Simulation summary

[PBEsol] Au5BiS4 [P-1]: electronic DOS in a window of about ±0.4 eV centered on the Fermi energy = 0.114 states/eV per atom
[PET-OMat-S (machine-learned potential)] Ti3Ni4 [R-3, no. 148], bismuth dopant on a titanium site, 1 in every 12 substituted (remark: doubtful: the cells may differ in a second way, such as a distortion that only some of them made, so their differences needn't come from the stated change): substitution energy = 1.40 eV
[HSE06] TaCrN [P31m], (10-10) surface, 13.1 Å film (remark: doubtful): E_vac − E_F = 3.76 eV
[TM] Mg4La2PtPd [Amm2, no. 38] (remark: doubtful: it includes the strain energy of another functional's geometry): E_form = -0.54 eV per atom
[HSE06] Cu2MoSe4 [I-42m, no. 121], isolated sheet, 3 ML: CBM depth below vacuum = 4.20 eV
[HSE06] CoPS [Pca21, no. 29] (remark: doubtful): reciprocal of the direction-averaged inverse hole effective mass = 0.371 m_0
[PBEsol] In2GaAlP4 [Amm2], S substituting for P (next to 2 Ga and 2 In), 1 in 24 (remark: doubtful): substitution energy = 0.18 eV
[HSE12s] 2H-WTe2: calculated width of the largest electronic gap close to E_F = 1.134 eV, calculated E_LUMO − E_HOMO = 1.134 eV [experiment: WTe2 (1T' monolayer, Pmn21): band gap = 0.06 eV (monolayer, film, doped, ARPES)]
[HSEsol] Nb8In [I4/mmm, no. 139]: calculated VBM–CBM gap = 0.00 eV
[SCAN] MgCd4Se2Te3 [R3m], (11-20) surface, 8.9 Å film: calculated VBM–CBM gap = 1.79 eV
[r2SCAN+SOC] GeSi3C3Sn [Amm2, no. 38], (010)-oriented surface, t_film = 6.9 Å: γ_surf = 1.59 J/m2
[BEEF-vdW] Zr10Si7 [P-31m, no. 162], neutral zirconium-site vacancy (site 1 of 3), 34 atoms/cell: electronic DOS in a window of about ±0.4 eV centered on the Fermi energy = 0.621 states/eV per atom
[MACE-MPA-0 (machine-learned potential)] ZrFe3B2 [P6/mmm, no. 191]: second-order elastic constant C44 = 184.1 GPa, isotropic Poisson ratio (VRH) = 0.273, polycrystalline longitudinal elastic wave velocity v_l = 7.461 km s⁻¹, isotropic aggregate V_S = 4.171 km s⁻¹, Debye temperature Θ_D from the average sound velocity = 627.9 K
[AM05] Si5C [P-6m2], O substituting for C, 25% O: electronic DOS in a window of about ±0.4 eV centered on the Fermi energy = 0.143 states/eV per atom
[GW (G0W0@r2SCAN)] Sr3CaIrO6 [R-3c, no. 167], chlorine dopant on an oxygen site, 1 in every 24 substituted: calculated width of the largest electronic gap close to E_F = 2.161 eV
[PBEsol] Mg3Y4Ru2 [P2/m, no. 10], (110)-oriented surface, t_film = 6.8 Å: γ_surf = 1.17 J/m2
[TM] Zr2TiNi9 [P4/mmm], neutral Zr vacancy, 48-atom cell (remark: doubtful: the average over energy may be far from the value at the Fermi level itself, and can even change the other way): electronic DOS in a window of about ±0.4 eV centered on the Fermi energy = 0.644 states/eV per atom
[HISS] ZrAu2 [I4/mmm], (100) surface, 8.9 Å film: calculated VBM–CBM gap = 0.00 eV
[r2SCAN+SOC] Au2Pd3Sn2 [C2/m]: E_form = -0.30 eV per atom
[PBEsol] Sc2Hf3N4 [P-3m1, no. 164], (10-10)-oriented surface, t_film = 8.3 Å: E_vac − E_F = 3.70 eV
[HSE06] SrCrO4 [Imma, no. 74]: V/N = 15.5 A^3/atom [experiment: SrCrO4 (P21/c): volume = 14.26 Å³/atom (diffraction)]
[PBEsol] Gd3CuO6 [P-1, no. 2], (110)-oriented surface, t_film = 11.8 Å (remark: doubtful: the cells may differ in a second way, such as a distortion that only some of them made, so their differences needn't come from the stated change): CBM depth below vacuum = 4.90 eV
[PBEsol] Hf3Co2Ni4Si6 [C2/m, no. 12]: electronic DOS in a window of about ±0.4 eV centered on the Fermi energy = 0.619 states/eV per atom, spin polarization near the Fermi level = -3.97 %, largest local magnetic moment (spin contribution) = 0.363 Bohr magnetons
[HSE12] Sr3PtPd8 [C2/m, no. 12]: electronic DOS in a window of about ±0.4 eV centered on the Fermi energy = 0.425 states/eV per atom